Calculated properties

Mn7ZnO12 [R-3, rhombohedral] was studied in PBE+U, where its calculated E_CBM − E_VBM over the mesh k-points only (may exceed the true E_g, taken as 0 if below 0.1 eV) equals 0.00 eV.
Within r2SCAN, a freestanding sheet of Bi5SbSeTe8 (in-plane ε_xx = ε_yy = +1%) is found to have a conduction band minimum below the vacuum level of 4.63 eV.
Within LDA, β-cuprous bromide [P63mc, hexagonal] is found to have a calculated direct band gap of 0.479 eV. In experiments on CuBr (F-43m), the band gap is 3.0 eV (approximate).
Within PBEsol, Ta2Ge [P-3m1, trigonal] is found to have a ρλ figure of merit for basal-plane transport of 16.46 10⁻¹⁶ Ω m² and a product of resistivity and electron mean free path along the c direction of 18.75 10⁻¹⁶ Ω m².
Al2NP [P-6m2, hexagonal] was studied in LDA, where its effective mass of electrons equals 0.15 m_0.
Within PBE, ScGa2AlO6 [Cm, monoclinic] is found to have a mean atomic volume of 10.8 Å3/atom.
Within PBEsol, C15 ScIr2 is found to have a mass per unit volume of 14.52 g/cm³, an average distance from each atom to its closest neighbor of 2.738 Å, a lattice parameter along the a axis of 7.324 Å and a mean Ir-site bond distance (CN = 6) of 2.589 Å. Experimentally, it has a = 7.348 Å (C15).
Mg2CdO3 [P-3m1, trigonal] was studied in MACE-MPA-0 (machine-learned potential), where its mean atomic volume equals 10.9 Å3/atom.
Y3In2Al2GaN8 [Cm] (-2.4% uniaxial strain along [100]) was studied in LDA (remark: doubtful), where its effective mass of electrons equals 0.43 m_0.
Within PBEsol, Ba2TiPbO6 [Fm-3m, cubic] (remark: doubtful) is found to have a hole effective mass (harmonic mean over directions) of 1.123 m_0.
Within LDA, Pb2MgSe2Te [P-3m1, trigonal] (+1.6% [0001] uniaxial strain) is found to have a calculated direct band gap of 0.762 eV.
vanadium mononitride (VN) [P63mc, hexagonal] (under 8 GPa) was studied in PBEsol, where its mean atomic volume equals 10.1 Å3/atom. As measured, VN (Fm-3m) at ambient pressure has a volume of 8.77 Å³/atom (diffraction).
BaPbZr2O6 [Pmm2, orthorhombic] (-1.5% [001] uniaxial strain) was studied in HSE06@PBE, where its calculated band-gap energy equals 4.89 eV.
Within PBEsol, zinc-blende SiGe [F-43m] is found to have a heat of formation of 0.03 eV per atom.
Within MACE-MPA-0+D3(BJ) (machine-learned potential), Ti2ZrS6 [P-3m1] (remark: without LO-TO splitting) is found to have a maximum zone-center phonon frequency (no LO-TO splitting) of 354 1/cm.
corundum-type gallia ((0001)-plane biaxial strain: +2%, cell clamped out of plane) was studied in HSE06@PBE, where its calculated direct band gap equals 4.003 eV. In the lab, unstrained Ga2O3 (corundum, R-3c) shows a smallest direct gap of 5.32 eV.